First-principles data

Na₂Au₃Sb₂ [R3̄m] / DFT (r2SCAN) / density ρ 7.34 g/cm3 / cohesion energy 2.74 eV per atom / DOS at E_F 0.67 per eV per atom
Cu₂AlBSe₄ [I4̄] / DFT (r2SCAN) / volume 19.2 Å3/atom
ZrZn2 [P6/mmm] / DFT (PBE) / volume 17.4 Å3/atom; vs experiment: ZrZn2 (Fd-3m): volume = 16.86 Å³/atom (diffraction)
Na₂LiPO₄ [Pc] / G0W0@r2SCAN / computed smallest vertical QP gap minus fundamental QP gap (G₀W₀ without e–h interaction) 0.11 eV